Calculated properties

formula & symmetry & case & experiment & functional & calculated minimum direct band gap [eV] \\
\hline
BaSbO₃ & R3̄ & constrained to the BaBiO₃ lattice & unstrained BaSbO3 (breathing-distorted cubic perovskite, Fm-3m): smallest direct gap = 2.54 eV (powder, 300 K, diffuse reflectance spectroscopy) & HSE06 & 2.779 \\
CdCu₂SiS₂Te₂ & Fmm2 & - & - & PBEsol & 0.393 \\
CsLiCl2 & P4/nmm & - & - & HSE06@PBE & 6.702 \\
half-Heusler PtTiGe & - & (110) in-plane biaxial strain of +3% & - & HSE06 & 2.240 \\